DFT results

We ran rVV10 on aluminium monoselenide (AlSe) (space group C2/m) and found that its calculated band gap is 1.23 eV.

When Hg3Sr2Ba (space group P-3m1) is calculated with TPSS, the density of states within about 0.4 eV of the Fermi energy is 0.674 states/eV per atom.

When GeBiSb3Te7 (space group P3m1) is calculated with LDA, the calculated gap between the highest occupied and lowest unoccupied levels is 0.183 eV.

When a neutral S-on-Se antisite defect in TiZrS2Se2 (space group P-3m1) (simulation box of 24 atoms) is calculated with PBE+D3(BJ), the density of states within about 0.4 eV of the Fermi energy is 0.187 states/eV per atom.

We ran PBEsol on Ti2ZrHfPb4O12 (space group I4mm) (remark: doubtful) and found that its electron band mass is 0.81 mₑ.

We ran PBEsol on Hf6C5 (110) (space group C2/m) (9.4 Å thick film) and found that its calculated band gap is 0.00 eV.

We ran rSCAN on the (111) surface of diamond cubic Si (space group Fd-3m) (15.7 Å film, hydrogen-capped) and found that its CBM depth below vacuum is 3.84 eV.

When Ga6Al2PAs7 (space group Cm) is calculated with revPBE, the heat of formation is -0.40 eV per atom.

When a nanosheet of AsPS3 (space group P21/c) (4L) is calculated with HSE06@PBE, the CBM depth below vacuum is 3.63 eV.

When NbTaN (space group P31m) is calculated with MACE-MPA-0 (machine-learned potential), the G_Hill is 98.81 GPa, the VRH Young's modulus is 265.1 GPa, the elastic stiffness coefficient c11 is 426.1 GPa, the elastic stiffness coefficient c12 is 206.8 GPa, the elastic stiffness coefficient c13 is 217.1 GPa and the elastic stiffness coefficient c33 is 379.5 GPa.

We ran r²SCAN+rVV10 on a Mn-for-Cd substitution in cinnabar cadmium(II) telluride (space group P3121) (doped with 8.33% manganese) and found that its total magnetic moment per cell is 5 μ_B and its highest spin magnetic moment among all atomic sites is 4.356 μ_B.

When Pb2Pd (space group I4/mcm) is calculated with PBEsol, the mean atomic volume is 22.9 Å³/atom. In the lab, it shows a volume of 22.95 Å³/atom (diffraction).

We ran PBEsol on a neutral Cu interstitial in Al3NP2 (space group C222) (simulation box of 24 atoms) and found that its largest displacement magnitude among host-lattice atoms is 0.090 Å.

When ThGe2 (space group I41/amd) is calculated with r2SCAN, the density of states within about 0.2 eV of the Fermi energy is 0.518 states/eV per atom.

We ran PBE0@PBE on a nanosheet of orthorhombic diantimony triselenide (1 ML) and found that its CBM depth below vacuum is 3.86 eV. Experimentally, Sb2Se3 (Pnma) has an electron affinity of 4.15 eV.

When a Ti-for-Y substitution in yttrium orthoniobate (YNbO4) (space group P2/c) (1 in every 4 substituted) is calculated with PBE, the total magnetic moment per cell is 0.999 μ_B and the highest spin magnetic moment among all atomic sites is 0.786 μ_B.